Simulation summary

Compound	Space group	System	Functional	Remark	Valence band maximum below the vacuum level [eV]	experiment
stishovite (SiO2)	P42/mnm	(100) surface, 8.4 Å film	RPBE	-	8.53	SiO2 (amorphous): ionisation energy = 9.4 eV
Ag3SnP7	P21/m, monoclinic	(010)-oriented surface, 16.5 Å film	PBEsol	-	5.11	-
rock-salt BaO	Fm-3m, cubic	(110)-oriented surface, 5.9 Å film	HSE06@PBE	-	3.66	BaO (Fm-3m): ionisation energy = 5 eV (photoemission threshold)
ordered InSe0.5S0.5	P3m1, trigonal	free-standing 2D crystal, 2 layers	LDA	doubtful	5.90	-
scheelite-type HfGeO4	-	(001)-oriented surface, 7.9 Å film	PBEsol	-	7.60	-
valentinite (Sb2O3)	-	(001)-oriented surface, 10.8 Å film	PBEsol	-	5.38	-
α-MgH2	P42/mnm	(100) surface, 11.2 Å film	HSE06	-	6.78	-
TiO2-II	Pbcn, orthorhombic	(001)-oriented surface, 9.9 Å film	PBE	-	6.99	TiO2 (P42/mnm): ionisation energy = 7.36 eV (single crystal, (001) face, photoelectron spectroscopy)
wurtzite GaP	-	(10-10)-oriented surface, 13.3 Å film	MS2	-	5.45	GaP (F-43m): ionisation energy = 6.01 eV
LiSbTe2	P-421m, tetragonal	(100)-oriented surface, 14.6 Å film	r2SCAN	-	4.98	-
Sc2InN3	I4/mmm, tetragonal	(110)-oriented surface, 6.9 Å film	LDA	-	4.29	-
BiSbSeTe2	C2/m	sheet, 3 layers	LDA	-	5.12	-
Ga2Al2SbAs3	R3m	(11-20) surface, 6.2 Å film	r2SCAN	-	5.30	-
AlN	F-43m	(110) surface, 12.4 Å film	r2SCAN	-	5.82	AlN (P63mc): ionisation energy = 9.5 eV (air-exposed epitaxial film, unchanged after sputter and anneal, synchrotron ARUPS)
R-Nb2O5	-	(100)-oriented surface, 6.5 Å film	PBE	-	5.83	Nb2O5 (phase not stated): ionisation energy = 7.79 eV
ordered Mg0.75Zn0.25O	R-3m, rhombohedral	(11-20)-oriented surface, 6.0 Å film	PBE+D3(BJ)	-	4.49	-